{"formula": "tetragonal ordered MgIn3.75Ga0.25", "sg": "P4/mmm, tetragonal", "xc": "r2SCAN", "bulk elastic modulus [GPa]": 45}
{"formula": "CaTiN2", "sg": "Pmmn", "xc": "r2SCAN", "bulk elastic modulus [GPa]": 131}
{"formula": "Hf4C2PS", "sg": "P-6m2", "xc": "r2SCAN", "bulk elastic modulus [GPa]": 187}
{"formula": "alpha-alane (aluminum trihydride)", "xc": "r2SCAN", "bulk elastic modulus [GPa]": 38, "lab value": "bulk modulus = 45.3 GPa (powder, synchrotron X-ray diffraction in a diamond anvil cell to about 50 GPa)"}
{"formula": "monoclinic Se3TaTeW", "sg": "Pm, monoclinic", "xc": "r2SCAN+rVV10", "bulk elastic modulus [GPa]": 46}
{"formula": "monoclinic CdS2O3·2H2O", "sg": "P2_1/c, monoclinic", "xc": "r2SCAN+rVV10", "bulk elastic modulus [GPa]": 34}
{"formula": "cubic La6Mg23Si", "sg": "Fm-3m, cubic", "xc": "r2SCAN", "bulk elastic modulus [GPa]": 40}
{"formula": "cubic Mg4Rh7Sb6", "sg": "Im-3m, cubic", "xc": "r2SCAN", "bulk elastic modulus [GPa]": 130}
{"formula": "Ba2AuZn2", "sg": "C2/m", "xc": "r2SCAN", "bulk elastic modulus [GPa]": 29}
{"formula": "tetragonal Cl2Cu2O5Te2", "sg": "P-4, tetragonal", "xc": "r2SCAN", "bulk elastic modulus [GPa]": 28}
{"formula": "triclinic Ir2NiRh6", "sg": "P-1, triclinic", "xc": "r2SCAN", "bulk elastic modulus [GPa]": 285}
{"formula": "olivine-type magnesium thioaluminate", "xc": "r2SCAN", "bulk elastic modulus [GPa]": 71}